First-principles data

- cubic BiK2NbO6 in Fm-3m, #225: GGA-PBEsol calculated lowest direct band-gap energy E_dir 0.183 eV
- 4H-SiC in P63mc, at 15 GPa: PBE+D3(BJ) calculated lowest direct band-gap energy E_dir 3.365 eV [observed: SiC (cubic, F-43m) at ambient pressure: smallest direct gap 6.0 eV (300 K)]
- tetragonal HfO6Pb2Ti in P4/mmm, #123: PBE0 calculated lowest direct band-gap energy E_dir 3.569 eV
- CaZnCl4, sheet: GGA-PBE calculated lowest direct band-gap energy E_dir 4.467 eV
- alpha-quartz O2Si in P3121, #152, -1% biaxial strain in the (0001) plane: HSE calculated lowest direct band-gap energy E_dir 7.765 eV [observed: unstrained O2Si (P42/mnm): optical gap 8.75 eV (single crystal, 290 K, optical absorption threshold)]
- Si5GeN8 in Pm: HSE06@PBE calculated lowest direct band-gap energy E_dir 5.826 eV
- tetragonal GeS2 in I-42d, #122, +2% uniaxial strain along [110]: PBE+D3(BJ) calculated lowest direct band-gap energy E_dir 2.564 eV
- Ru2GeSi in P21, +1.6% uniaxial strain along [001], other dimensions held: GGA-PBEsol (remark: doubtful: the gap is so narrow that the bands may be crossed or inverted) calculated lowest direct band-gap energy E_dir 0.267 eV [observed: unstrained RuSi0.5Ge0.5 (alloy, P213): band gap 0.2 eV (electrical transport)]
- Al6P5As in P3m1: GGA-PBEsol calculated lowest direct band-gap energy E_dir 2.117 eV
- α-Si3N4 in P31c, +0.5% biaxial strain in the (0001) plane: PBE+D3(BJ) calculated lowest direct band-gap energy E_dir 4.672 eV [observed: unstrained Si3N4 (P31c): optical gap 5.6 eV (powder, diffuse reflectance edge)]
- orthorhombic ordered Ge0.5Si0.5O2 in Cmmm, #65, +3% uniaxial strain along [100], other dimensions held: PBE0 calculated lowest direct band-gap energy E_dir 5.365 eV
- tetragonal Hf3O9Pb2Sn in P4/mmm, #123: LAK calculated lowest direct band-gap energy E_dir 2.754 eV
- ordered Cd0.5Zn0.5F2, 2D sheet, +2.4% uniaxial strain along a shortest lattice vector: HSE06@PBE calculated lowest direct band-gap energy E_dir 6.345 eV
- rhombohedral ordered Mg0.5Zn0.5O in R3m, #160, +1.5% biaxial strain in the (0001) plane: GW (G0W0@PBEsol) calculated lowest direct band-gap energy E_dir 3.166 eV [observed: Mg0.5Zn0.5O (alloy, P63mc): band gap 4.5 eV (film)]
- Sc4InN5 in R-3m, -2% biaxial strain in the (0001) plane: WC calculated lowest direct band-gap energy E_dir 1.151 eV
- orthorhombic BaO6PbTi2 in Amm2, #38: HSE calculated lowest direct band-gap energy E_dir 3.720 eV